First-principles data

Crystal, Symmetry, System, Functional, Remark, Result, measured
InCuPt2, "P4/mmm, No. 123", -, DFT (r2SCAN), -, ΔHf -0.4 eV atom⁻¹, -
Ga2CoFe, "P4/mmm, No. 123", -, OFR2, -, volume 12 Å3/atom, -
HfNa2Cl6, "R-3, No. 148", -, r²SCAN+rVV10, -, bulk modulus K 15 GPa, -
Sn23IrRh36, "R3, No. 146", -, DFT (r2SCAN), -, volume 18 Å3/atom, -
V7AuCu16Cs8Se32, "P1, No. 1", -, r²SCAN+rVV10, -, bulk modulus K 23 GPa, -
Ge5Te6, "P-31c, No. 163", carriers: holes, hybrid DFT (HSE06), -, minimum effective mass of holes over all directions at the HSE06 level 0.33 m₀; largest eigenvalue of the HSE06 hole effective mass tensor 0.82 m₀; assured DOS mass md* for holes from HSE06 0.93 m₀; hole Fermi surface complexity factor (HSE06) 2.2; assured hole complexity factor calculated with the HSE06 hybrid functional 2.2; smallest HSE06 direct gap between the top two valence bands near the band edge 0.00 eV, -
GaAsTe2, R-3m, -, r²SCAN+rVV10, -, elongation of the equilibrium crystal habit 1.04; flatness of the Wulff construction 1; mean specific surface energy of the Wulff polyhedron 0.37 J/m²; E_form (5 nm NP) 0.029 eV atom⁻¹, -
AlFeLi2O4, "C222_1, No. 20", (1 1 0) surface, r²SCAN+U, -, surface formation energy 1.2 J/m², -
Ti5HfC3, "C2/m, No. 12", (0 1 0) surface, DFT (r2SCAN), -, work function 3.5 eV, -
Ir7Co24Sc16Li, "C2/m, No. 12", -, DFT (r2SCAN), -, net spin moment 0.0 μ_B/atom, -
Bi3TlCs4, "P2_1/c, No. 14", -, r²SCAN+rVV10, -, ΔHf -0.5 eV atom⁻¹, -
Sc2BaO4, "C2/c, No. 15", -, hybrid DFT (HSE06), -, calculated band-gap energy 5.6 eV, -
weberite Ca2Sb2O7, -, -, "a search for hops corrected in HSE06 (with a learned potential, which alone relaxed some or all structures)", -, HSE06-calculated migration energy Em of Cu_i along the easiest route 0.865 eV, -
Mg2BaP2, "P-3m1, No. 164", -, G0W0 from r²SCAN, -, calculated G0W0 band gap 2.15 eV, -
CoCaO3, "C2/m, No. 12", -, DFT (r2SCAN), -, ρ_calc 4.58 g/cm^3; decomposition energy (negative if stable) 40 meV atom⁻¹; cohesive energy 5.06 eV atom⁻¹, -
FeB2O4, "P-1, No. 2", -, r²SCAN+U, -, bulk modulus K 177 GPa, -
perovskite HfCdO3, -, (1 0 0) surface, DFT (r2SCAN), -, surface formation energy 1.3 J/m², -
Mg5Se4S, R-3m, -, G0W0 with spin-orbit coupling, -, calculated band-gap energy 3.5 eV, -
CaCu4Sn2, I4/mcm, (100) surface, RPBE, -, RPBE adsorption energy of O -0.10 eV; ΔE_ads(CO) at the RPBE level -0.51 eV; DFT-RPBE adsorption energy of atomic oxygen minus that of CO 0.41 eV, -
Pd3Te4, "C2/m, No. 12", -, DFT (r2SCAN), -, bulk modulus K 78 GPa, -
Ga3AlSb4, P-43m, -, HSE06+D3, -, calculated band-gap energy 1.1 eV, -
Na2Te4O9, "P-1, No. 2", -, r²SCAN+rVV10, -, volume 15 Å3/atom, "Na2Te4O9 (Pccn): volume 15.48 Å³/atom (298 K, diffraction)"
β-Sr2SiO4, P21/c, -, DFT (r2SCAN), -, elongation of the equilibrium crystal habit 1.02; flatness of the Wulff construction 1.075; Wulff area fraction of the main facet family 19 %; mean specific surface energy of the Wulff polyhedron 0.96 J/m²; E_form (5 nm NP) -3.190 eV atom⁻¹; equilibrium crystal shape (ECS) sphericity Ψ 0.94, -
V3Ga2O8, "P6_3mc, No. 186", (10-12) surface, DFT (r2SCAN), may be polar, surface formation energy 1.1 J/m², -